Q: What does DFT-HSE06 give for In2SnTe [I-42d] (remark: doubtful: the gap is so narrow that the bands may be inverted)?
A: The direction-averaged hole mass mh (harmonic mean) is 0.055 mₑ.

Q: What does HISS give for MoReGaC [P-3m1] (same cell size and shape as MoMnGaC)?
A: The D(E) averaged from about 0.2 eV below to about 0.2 eV above EF is 0.495 states/eV per atom.

Q: What does DFT-PBEsol give for Sr2CuPd3P4 [P-4m2] (+3% biaxial strain in the (001) plane, other dimensions held)?
A: The calculated energy band gap is 0.0 eV.

Measurements on Bi2WO6 (Aea2) find a = 5.461 Å (nanostructure, powder XRD, on the paper's own axes). Measurements on Bi2WO6 (Pca21) find a density of 9.5 g/cm³.
Q: What does DFT-HSE06 give for Bi2WO6 [Aea2]?
A: The unit cell dimension a is 5.491 Å, the b-axis lattice constant is 16.69 Å, the lattice parameter c is 5.545 Å, the mass density is 9.122 g/cm³, the avg. NN distance rNN is 1.962 Å and the minimum first-shell coordination distance d_min of O is 1.780 Å.

Q: What does evGW0@r2SCAN give for SO2 [Aea2]?
A: The calculated energy band gap is 7.5 eV.

Q: What does DFT (LDA) give for Ag2HgSnS3Se [Pc] (remark: doubtful: it includes the strain energy of another functional's geometry)?
A: The energy per atom referenced to the Cm atomic arrangement is 65.75 meV atom⁻¹.

Q: What does DFT-PBEsol give for BaSr2Zn3O6 [C2]?
A: The ΔHf is -2.1 eV atom⁻¹.

Task: estimate the LAK result for Ag3Pd3Sn2 [R3m].
Answer: calculated energy band gap 0.0 eV

Task: estimate the PBEsol+DMFT result for Ti2FeIr2PdTl2 [P-4m2] (same cell size and shape as Ti2FeIr2PdAl2).
Answer: calculated energy band gap 0.0 eV

Q: What does DFT (LDA) give for Ru2CuAl [P4/mmm]?
A: The D(E) averaged from about 0.2 eV below to about 0.2 eV above EF is 0.793 states/eV per atom, the shear modulus (VRH average) is 118.8 GPa, the Hill Young's modulus EH is 307.8 GPa, the elastic stiffness constant C11 is 460.1 GPa, the elastic stiffness constant C12 is 84.52 GPa and the elastic stiffness constant C13 is 210.4 GPa.

Task: estimate the DFT (LDA) result for YNiS3 [Pnma] ((001) biaxial strain, ε = -3%).
Answer: calculated energy band gap 0.0 eV

Q: What does PBEsol+SOC give for BeCd2Se2Te [P3m1] (same cell size and shape as BeZn2Se2Te)?
A: The effective mass of electrons is 0.12 mₑ.